DFT results

## InHfZr4N4 (space group Cm, No. 8)
PET-MAD-S 1.6 (machine-learned potential) results
volume: 15 Å³ per atom

## In4Ag7AuBi2Sb2 (space group Cm, No. 8)
PET-OMAD-S (machine-learned potential) results
volume: 22 Å³ per atom

## MgScNi (space group Cmcm, No. 63)
DFT-r2SCAN results
volume: 19 Å³ per atom

## RuZnCd5 (space group Immm, No. 71)
DFT-r2SCAN results
volume: 20 Å³ per atom

## CoPTe (space group P2_1/c, No. 14)
DFT-PBEsol results
volume: 17 Å³ per atom

## GeSiO4 (space group P21/c)
SevenNet-l3i5+D3(BJ) (machine-learned potential) results
volume: 9 Å³ per atom

## LaNbO4 (space group Cmc2_1, No. 36)
MACE-MPA-0+D3(BJ) (machine-learned potential) results
volume: 14 Å³ per atom
observed: LaNbO4 (C2/c): volume = 13.85 Å³/atom (diffraction)

## NaInSe2 (space group R-3m, No. 166)
DFT-HSE06 results
volume: 24 Å³ per atom
observed: volume = 23.79 Å³/atom (diffraction)

## HfTaNiSi2 (space group C2/m, No. 12)
DFT-r2SCAN results
volume: 15 Å³ per atom

## TcPtO4 (space group P2_1/c, No. 14)
SevenNet-0 (machine-learned potential) results
volume: 11 Å³ per atom

## RbCrSe2 (space group R3m, No. 160)
DFT-PBEsol results
volume: 24 Å³ per atom

## VPd2NiGe2 (space group P-4m2, No. 115)
MACE-MPA-0 (machine-learned potential) results
volume: 15 Å³ per atom

## MoPt2Si3 (space group Pmc2_1, No. 26)
DFT-PBEsol results
volume: 15 Å³ per atom
observed: volume = 14.57 Å³/atom (293 K, diffraction)

## Cd2OS (space group I-42d, No. 122)
DFT-HSE06 results
volume: 21 Å³ per atom

## GdSbO4 (space group P2/c, No. 13)
DFT-r2SCAN results
volume: 13 Å³ per atom

## Cu2Ag3Al4 (space group Fmm2, No. 42)
DFT-PBEsol results
volume: 15 Å³ per atom